{"compound": "Si3Se2O4", "space_group": "C2, No. 5", "system": "Ge(Si) (4-fold site), substituted fraction x = 1/9", "method": "PET-OMat-S (machine-learned potential)", "substitutional energy [eV]": 1.74}
{"compound": "cubic indium nitride", "system": "(110) facet, t_film = 8.8 Å", "method": "DFT (PBEsol)", "EA [eV]": 4.82, "measured": "InN (P63mc): electron affinity = 5.8 eV (approximate)"}
{"compound": "MgCd2ZnO4", "space_group": "P3m1, No. 156", "system": "(11-20) facet, t_film = 5.1 Å", "method": "DFT-LDA", "EA [eV]": 4.52}
{"compound": "HfZrTi2O8", "space_group": "P1", "method": "r²SCANh", "remark": "doubtful: it includes the strain energy of another functional's geometry", "ΔH_mix relative to HfTiO4 (P21) and ZrTiO4 (P21) [meV per atom]": 0.397}
{"compound": "Cs2Pb2Cl3Br3", "space_group": "Amm2, No. 38", "method": "PW91", "theoretical VBM–CBM gap [eV]": 1.96, "measured": "CsPbBr1.5Cl1.5 (alloy, Pnma): band gap = 2.72 eV"}
{"compound": "PdAu", "space_group": "P2/m, No. 10", "system": "(001) facet, t_film = 18.4 Å", "method": "DFT (PBE)", "work function Φ [eV]": 5.33}
{"compound": "monoclinic Cu2GeS3", "space_group": "Cc", "system": "(010) surface, 16.7 Å film", "method": "DFT (PBEsol)", "EA [eV]": 4.66}
{"compound": "PtO", "space_group": "P42/mmc", "system": "(101) surface, 8.0 Å film", "method": "hybrid DFT (HSE06)", "theoretical VBM–CBM gap [eV]": 0.00, "measured": "PtO (phase not stated): band gap = 1.3 eV (anodic passive film on the metal)"}
{"compound": "A15 V3Sn", "space_group": "Pm-3n", "system": "Pb substituting for Sn, 25% Pb", "method": "MS2", "remark": "doubtful", "electronic density of states near the Fermi level (within about 0.4 eV) [states/eV per atom]": 1.073}
{"compound": "ZrSSe", "space_group": "P3m1", "system": "sheet, 5 layers", "method": "PBE+D3(BJ)", "energy of cleavage [J m⁻²]": 0.46}
{"compound": "AlB2-type ScB2", "space_group": "P6/mmm", "method": "DFT (PBE)", "theoretical VBM–CBM gap [eV]": 0.00, "measured": "band gap = 0 eV (a metal, no gap)"}
{"compound": "GaAlSb2", "space_group": "R3m, No. 160", "system": "(11-20) facet, t_film = 8.8 Å", "method": "hybrid DFT (HSE06)", "EA [eV]": 3.77}
{"compound": "Cr3Fe2", "space_group": "C2/m, No. 12", "system": "(100) facet, t_film = 5.7 Å", "method": "DFT-LDA", "net spin moment [μ_B/atom]": 0.39}
{"compound": "BaSrHfTiO6", "space_group": "I-4, No. 82", "system": "Sb(Ti), substituted fraction x = 1/4", "method": "DFT (PBEsol)", "substitutional energy [eV]": 6.11}
{"compound": "CoFe", "space_group": "P-6m2", "method": "DFT (PBE)", "remark": "doubtful", "volume per atom [Å^3/atom]": 10.3, "measured": "CoFe (Pm-3m): volume = 11.66 Å³/atom (diffraction)"}
{"compound": "SrCaTi2O6", "space_group": "Cmcm, No. 63", "system": "Fe(Ti), with 12.5% iron", "method": "DFT (PBEsol)", "a [Å]": 7.662, "unit-cell parameter b [Å]": 7.702, "lattice constant c [Å]": 7.673, "mean distance between the dopant and its 6 nearest neighbours [Å]": 1.895, "relative change in volume per atom [%]": -1.184}
{"compound": "zinc metasilicate (ZnSiO3)", "space_group": "R32, No. 155", "system": "Cu(Zn), substituted fraction x = 1/8", "method": "PET-OMat-S (machine-learned potential)", "substitutional energy [eV]": 2.12}
{"compound": "ScAg2Al", "space_group": "Fm-3m, No. 225", "system": "(110) facet, t_film = 6.9 Å", "method": "DFT (PBE)", "remark": "doubtful: it includes the strain energy of another functional's geometry", "E_surf [J m⁻²]": 1.26}
{"compound": "HfSnSi2O8", "space_group": "I-4m2, No. 119", "system": "V(Si)^{0} (site 1 of 2), relative to the pure elements, supercell of 36 atoms", "method": "MACE-MPA-0+D3(BJ) (machine-learned potential)", "formation energy [eV]": 14.76}
{"compound": "YSc2AlN4", "space_group": "Cm, No. 8", "method": "DFT (r2SCAN)", "a [Å]": 10.52, "unit-cell parameter b [Å]": 3.164, "lattice constant c [Å]": 5.651, "ρ [g/cm^3]": 4.675, "average nearest-neighbor distance ⟨dNN⟩ [Å]": 2.141, "average bond length from Al to its 5 closest atoms [Å]": 2.112}
{"compound": "SnSi3Ge4", "space_group": "Pmm2, No. 25", "system": "As(Ge) (next to 2 Si and 2 Sn), with 25% arsenic", "method": "DFT (r2SCAN)", "a [Å]": 3.975, "unit-cell parameter b [Å]": 8.281, "lattice constant c [Å]": 5.631, "mean distance between the dopant and its 4 nearest neighbours [Å]": 2.572, "relative change in volume per atom [%]": 1.052}
{"compound": "scandium tantalate (ScTaO4)", "space_group": "C2/c, No. 15", "method": "hybrid DFT (HSE06)", "theoretical VBM–CBM gap [eV]": 5.39}
{"compound": "In2Ga2Sb3P", "space_group": "R3m, No. 160", "method": "DFT (PBE)", "theoretical VBM–CBM gap [eV]": 0.00}
{"compound": "Mg2Cd2Zn3HgTe8", "space_group": "Cm, No. 8", "method": "PET-MAD-S 1.6 (machine-learned potential)", "E_f [eV/atom]": -0.66}